compound	space group	system	lab value	functional	remark	volume [Å³/atom]
ZrHg2Sb	I-4m2, no. 119	(001) biaxial strain, ε = -2.4%	-	r²SCAN	-	22
MgFePdPt	Pmm2, no. 25	-	-	r²SCAN	-	15
copper metavanadate (CuV2O6)	P-1, no. 2	(001) biaxial strain, ε = -0.8%	-	PET-OMat-S (machine-learned potential)	-	14
Cd4Zn2S3Te3	Cm	+0.5% biaxial strain in the (001) plane	-	r²SCAN	-	28
KNaZnCdBiSb	P3m1, no. 156	-	-	PBEsol	-	29
arsenic monoselenide (AsSe)	Cmc21, no. 36	4.5 GPa	AsSe (P21/c) at ambient pressure: volume 26.63 Å³/atom (diffraction)	rev-vdW-DF2	-	21
BaAuP	I-4m2, no. 119	-	-	PBEsol	-	25
Mg4ZnCdSe6	C2, no. 5	-	-	r²SCAN	-	21
Sr2IrH5	I4mm, no. 107	-	-	LDA	-	13
Mg4La4BiP3O2	Amm2	-	-	optPBE-vdW	-	21
KLaTi2O6	C2/m, no. 12	-	-	PBEsol	-	17
sodium chloride (NaCl)	R3m, no. 160	(11-20) biaxial strain, ε = -1.5%	unstrained NaCl (Fm-3m): volume 21.99 Å³/atom (293 K, diffraction)	PET-OMat-S+D3(BJ) (machine-learned potential)	-	29
K2PbAs2	Ibam, no. 72	-	-	r²SCAN	-	36
Zn2SeTe	R3m, no. 160	R3m atomic arrangement with 50% mixed pairs	-	PBEsol	-	25
CuNb	Pm-3m	-	-	SevenNet-l3i5 (machine-learned potential)	-	15
NbTi4Mo5	P4/mmm, no. 123	-	-	r²SCAN	-	16
CH6N4O4	P21/c	at 6 GPa	CH6N4O4 (P21/c) at ambient pressure: volume 9.09 Å³/atom (296 K, diffraction)	PET-MAD-S 1.6+D3(BJ) (machine-learned potential)	-	7
PbSnZn2Se4	R3m, no. 160	-	-	PBEsol	-	23
nickel germanate (Ni2GeO4)	Fd-3m, no. 227	-	-	WC	-	10
C4H6N4O3Se2	P-1, no. 2	3 GPa	-	HSE06+D3	-	10
MgBeZn2Te4	P3m1, no. 156	-	-	AM05	-	28
La3Pd2	I4/mmm, no. 139	-	-	SevenNet-l3i5 (machine-learned potential)	doubtful: it relaxed to a cell whose proportions differ from the given one's by over 8%	28
LaSc2O4	Cmcm	-	-	SevenNet-0 (machine-learned potential)	-	13
C9H9ClO3	P21, no. 4	-	volume 10.29 Å³/atom (122 K, diffraction)	rVV10	-	10